Simulation summary

Al2GaMn (I4/mmm) by DFT-PBEsol (remark: without LO-TO splitting) => top optical phonon 391 cm⁻¹
Li2PdSr (Cmcm) by hybrid DFT (HSE06) => volume 24.0 Å³ per atom
Cd2Mg2S3Te (R3m) by vdW-DF-C09 => energy of formation -0.97 eV per atom
Co2Ni2PdPt5 (P2/m) by DFT-PBEsol => bulk modulus 251 GPa
BrH4K5 (R-3m) by DFT (r2SCAN) => density 1.823 g/cm³, mean distance to the nearest neighbour 2.914 Å, lattice constant a 4.157 Å, lattice constant c 51.03 Å, mean distance from the Br site to its 6 nearest neighbours 3.201 Å
CCo2MgRh (P4/mmm) by DFT (r2SCAN) (remark: doubtful) => energy of formation -0.11 eV per atom
HfNb2O10W (P4), 10 GPa by DFT (LDA) => mean electron mass 1.57 electron masses
N3PSn2 (P2_1) by revTPSS => density of states within about 0.4 eV of the Fermi level 0.125 states/eV per atom
Br6PtSr (R-3) by AM05 => energy of formation -1.17 eV per atom
AuCdKSe2 (P2/c) by DFT-PBEsol => mean electron mass 0.33 electron masses
Mg2SnSe4 (Fd-3m), -0.8% biaxial strain in the (001) plane by MN15 => theoretical smallest direct gap 2.053 eV
OZn, under biaxial strain of -2.4% in the (10-10) plane by DFT (r2SCAN) => hole mass (harmonic mean over directions) 0.574 m_e, energy relative to the unstrained cell 7.954 meV/atom, mean in-plane stress, positive in tension -4.376 GPa [measured: unstrained OZn (P63mc): hole mass 0.59 m_e (overall value)]
TiPt5P (P4/mmm), +2% biaxial strain in the (001) plane by DFT (r2SCAN) => density of states within about 0.2 eV of the Fermi level 0.623 states/eV per atom, mean in-plane stress, positive in tension 5.840 GPa
Co2LiSc4 (R-3m) by DFT-PBEsol (remark: without LO-TO splitting) => top optical phonon 428 cm⁻¹
TaAu3Ni (C2/c) by DFT (r2SCAN) => mean distance from the Ta site to its 12 nearest neighbours 2.821 Å
IrO6RhSr (P-31c) by MACE-MPA-0 (machine-learned potential) => transverse speed of sound in a polycrystal 2.230 km/s, elastic Debye temperature 305.2 K
CsCu2F4Tl (I222) by DFT (r2SCAN) => theoretical smallest direct gap 2.689 eV
Ag5Pt3 (Cmmm) by hybrid DFT (HSE06) => density of states within about 0.2 eV of the Fermi level 0.350 states/eV per atom
Te6TiVZr (Cm) by SevenNet-0 (machine-learned potential) (remark: not the ground state; doubtful: it includes the strain energy of another functional's geometry) => energy of formation -0.65 eV per atom
Fe3Pd4 (C2/m) by PET-OMat-S (machine-learned potential) => lowest optical phonon at the zone centre (negative if imaginary) 96.92 cm⁻¹
MgGaF5 (P-1) by DFT-PBEsol (remark: doubtful) => theoretical band gap 4.37 eV
Ag5F4I (I4/m), +1.5% biaxial strain in the (001) plane by DFT-PBEsol => energy relative to the unstrained cell 2.703 meV/atom, mean in-plane stress, positive in tension 1.769 GPa
CuGdSTe (R-3m), uniaxial strain ∥ [0001]: -0.5% by hybrid DFT (HSE06) => largest spin moment on one atom 6.871 μB
PbO (Pm-3m) by DFT (r2SCAN) => volume 16.1 Å³ per atom [measured: PbO (P4/nmm): volume 19.67 Å³/atom (182 K, diffraction)]